* C11H24Cl6Ga2Te2 in P-1: rVV10 formation energy -0.38 eV/atom
* CaTiF6 in Fm-3m: r2SCAN formation energy -3.92 eV/atom
* Ru2CoNi2Al3 in R3m: LDA (remark: doubtful: it includes the strain energy of another functional's geometry) formation energy -0.44 eV/atom
* BiTe in P4/mmm: r2SCAN+D3(BJ) (remark: doubtful: it includes the strain energy of another functional's geometry) formation energy -0.07 eV/atom [experiment: BiTe (P-3m1): formation enthalpy -34 kJ/mol, or -0.1762 eV/atom (298 K, EMF of concentration cells)]
* Zr2GeSb3 in P-4m2: PBEsol formation energy -0.66 eV/atom
* HfTiCu in Cmmm: HSE06 formation energy -0.09 eV/atom
* CuAuSn6 in R-3: SevenNet-l3i5 (machine-learned potential) formation energy 0.00 eV/atom
* Sr2GeO2S2 in C2/m: r2SCAN formation energy -2.08 eV/atom
* In3Ga2N2As3 in Cm: MACE-MPA-0 (machine-learned potential) formation energy -0.08 eV/atom
* Ca2Ag3Ga in R-3m: r2SCAN formation energy -0.32 eV/atom
* PbCd4S5 in Imm2: HSE06 formation energy -0.65 eV/atom
* Sr2RuAlO6 in Fm-3m: BLYP (remark: not the ground state; doubtful: it includes the strain energy of another functional's geometry) formation energy -2.60 eV/atom
* La2NiO4 in I4/mmm: r2SCAN+rVV10 (remark: doubtful: it includes the strain energy of another functional's geometry) formation energy -3.04 eV/atom
* cubic inverse perovskite Sr3SiO: LDA formation energy -1.49 eV/atom
* NiPdCu4Zn6 in I4/mmm: PBEsol formation energy -0.19 eV/atom
* NaFeP in P4/nmm: LDA (remark: doubtful: it includes the strain energy of another functional's geometry) formation energy -0.59 eV/atom